Formula & Space group & Case & Method & Remark & Result & observed \\
\hline
monoclinic ordered As₂S₁.₅Te₁.₅ & P2/m, no. 10 & - & PBE+D3(BJ) & - & K_0 42 GPa & - \\
monoclinic Cd1 Se1 Te1 Zn1 & Pm, no. 6 & biaxially strained by -1% in the (001) plane & GGA-PBE & - & directionally averaged hole effective mass (harmonic mean) 0.189 m_e; strain energy E_s 1.532 meV per atom; half-trace of the in-plane stress tensor (compression negative) -0.731 GPa & - \\
monoclinic Mo3 Re1 S6 Se2 & Cm, no. 8 & - & GFN1-xTB (tight binding) & - & density of states N(E) averaged over approximately E_F ± 0.4 eV 0.235 states/eV per atom & - \\
La2O2Sb2Se3S & - & sheet & HSE06 hybrid DFT & doubtful: the gap is so narrow that the bands may be crossed or inverted & theoretical minimum direct band gap 0.059 eV & - \\
BaTiO3 & Amm2 & - & PBEsol+U & doubtful & mean atomic volume 12.8 Å³ per atom & volume 12.87 Å³/atom (diffraction) \\
defect chalcopyrite MnGa₂S₄ & - & ISPIN = 1 & AM05 & doubtful: it includes the strain energy of another functional's geometry & E − E_FM (FM-initialized reference) 1651 meV per Mn atom & - \\
cubic H1 O2 Sc1 & Pa-3, no. 205 & - & GGA-PBEsol & - & Poisson's ratio (Hill) 0.285; longitudinal wave velocity of the polycrystalline aggregate 8.996 km/s; polycrystalline transverse sound velocity 4.929 km/s; Debye temperature from elastic constants 795.7 K & - \\
monoclinic Co1 Hf1 Ir2 Si4 & Pm, no. 6 & - & PET-OMat-S (machine-learned potential) & - & K_0 135 GPa & - \\
CdZnO2 & Cm & -1.5% biaxial strain in the (001) plane & GLLB-SC & - & theoretical minimum direct band gap 1.254 eV & - \\
tetragonal K1 La1 O6 Ti2 & P4/mmm, no. 123 & - & DFT-LDA & - & cell parameter a 3.852 Å; unit cell dimension c 7.747 Å; mass per unit volume 5.342 g cm⁻³; avg. NN distance r_NN 2.074 Å; shortest K–neighbor distance in the first coordination shell 2.724 Å; maximum first-shell bond length around potassium 2.849 Å & - \\
cubic PbVO₃ & - & ISPIN = 1 & WC & - & theoretical band gap E_g 0.00 eV & - \\
tetragonal Hf1 O6 Pb1 Sr1 Ti1 & I-4, no. 82 & - & LAK & doubtful & directionally averaged hole effective mass (harmonic mean) 1.248 m_e & - \\
tetragonal In1 Mn2 Y2 & P4/mbm, no. 127 & - & GGA-PBE & - & theoretical k-mesh bandgap (can be wider than the actual bandgap, values under 0.1 eV given as 0) 0.00 eV & - \\
S1 Se3 Sn1 Zr1 & - & isolated sheet & HSE06 hybrid DFT & - & theoretical band gap E_g 0.56 eV & - \\
cubic Ag & Fm-3m, no. 225 & - & GGA-PBE & - & density of states N(E) averaged over approximately E_F ± 0.2 eV 0.275 states/eV per atom; mean Fermi velocity ⟨v_F⟩ 13.94 10⁵ m/s; Voigt–Reuss–Hill shear modulus 27.42 GPa; isotropic Young's modulus in the Voigt–Reuss–Hill (VRH) scheme 74.73 GPa; elastic constant C11 110.6 GPa; elastic constant C12 81.06 GPa & shear modulus 29 GPa (fcc), Young's modulus 81 GPa (fcc, 293 K), C11 122 GPa (cubic, 298 K), C12 97.3 GPa \\
orthorhombic Cl2 Ge1 Sb2 Si1 & Pmm2, no. 25 & - & r2SCAN+D3(BJ) & - & density of states N(E) averaged over approximately E_F ± 0.2 eV 0.354 states/eV per atom & - \\
tetragonal ordered InP₀.₅As₀.₅ & P-4m2, no. 115 & under an applied pressure of 0.5 GPa & GGA-PBEsol & - & mean atomic volume 26.4 Å³ per atom & - \\
ScLuO3 & P3m1 & +1.6% biaxial strain in the (0001) plane & DFT-LDA & - & mean atomic volume 11.5 Å³ per atom & - \\
cubic BaZrO3 & Pm-3m & -1.5% biaxial strain in the (001) plane & GW (G0W0@PBEsol) & - & theoretical band gap E_g 4.81 eV & unstrained BaZrO3 (cubic perovskite, Pm-3m): band gap 4.74 eV (UV-visible transmittance) \\
SnSi7 & R3 & at 6 GPa & PET-OMat-S (machine-learned potential) & - & mean atomic volume 18.5 Å³ per atom & - \\
SrCaF4 & Fd-3m & - & GGA-PBEsol & - & mean atomic volume 14.6 Å³ per atom & - \\
monoclinic Ge2 Si4 Ta3 & C2, no. 5 & uniaxial [100] strain of +2%, laterally clamped & PET-OMat-S (machine-learned potential) & - & strain energy E_s 5.837 meV per atom; uniaxial stress (tension positive) 5.853 GPa & - \\
tetragonal Ba2 I1 Sb1 & P4/mmm, no. 123 & biaxially strained by +1.6% in the (001) plane & revPBE+D3(BJ) & - & mean atomic volume 45.0 Å³ per atom & - \\
rhombohedral Fe1 La2 O6 Ti1 & R-3, no. 148 & - & MACE-MPA-0 (machine-learned potential) & without LO-TO splitting & top zone-centre optical mode 623 cm⁻¹ & - \\
rhombohedral Au1 Cl6 Li1 Ta1 & R3, no. 146 & -1% axial strain in the [1-100] direction & rev-vdW-DF2 & - & unit cell dimension c 17.45 Å; mass per unit volume 4.797 g cm⁻³; avg. NN distance r_NN 2.424 Å; shortest Au–neighbor distance in the first coordination shell 2.479 Å; maximum first-shell bond length around gold 2.506 Å; mean transverse normal strain 0.355 % & - \\
rhombohedral Cd2 S4 Se1 Zn3 & R3m, no. 160 & - & rev-vdW-DF2 & - & theoretical minimum direct band gap 0.943 eV & - \\
hexagonal Br1 Cu1 & P6₃/mmc, no. 194 & - & PBE+D3(BJ) & - & cell parameter a 4.134 Å; unit cell dimension c 5.775 Å; mass per unit volume 5.574 g cm⁻³; avg. NN distance r_NN 2.387 Å; shortest Cu nearest-neighbor distance 2.387 Å & Br1 Cu1 (zincblende, F-43m): density 5.169 g/cm³ (single crystal, 300 K, X-ray density) \\
rhombohedral Ge1 Li2 O6 Te1 & R3, no. 146 & biaxially strained by +1% in the (0001) plane & GGA-PBE & - & mean atomic volume 9.9 Å³ per atom & - \\
trigonal Si2 Sr1 & P-3m1, no. 164 & - & GGA-PBEsol & - & mean atomic volume 22.9 Å³ per atom & Si2 Sr1 (P4332): volume 23.04 Å³/atom (diffraction) \\
chalcopyrite-type ZnSnSb₂ & - & under an applied pressure of 1 GPa & MACE-MPA-0 (machine-learned potential) & without LO-TO splitting & top zone-centre optical mode 196 cm⁻¹ & - \\
HfTiO4 & P2/c & - & GGA-PBEsol & - & E_f -3.39 eV/atom & HfTiO4 (orthorhombic alpha-PbO2 type, disordered, Pbcn): formation enthalpy -2034 kJ/mol, or -3.513 eV/atom (powder, 298 K, oxide-melt solution calorimetry with tabulated oxide enthalpies) \\
orthorhombic Co1 Cu3 & Cmmm, no. 65 & - & PW91 & doubtful: it includes the strain energy of another functional's geometry & E_f 0.13 eV/atom & - \\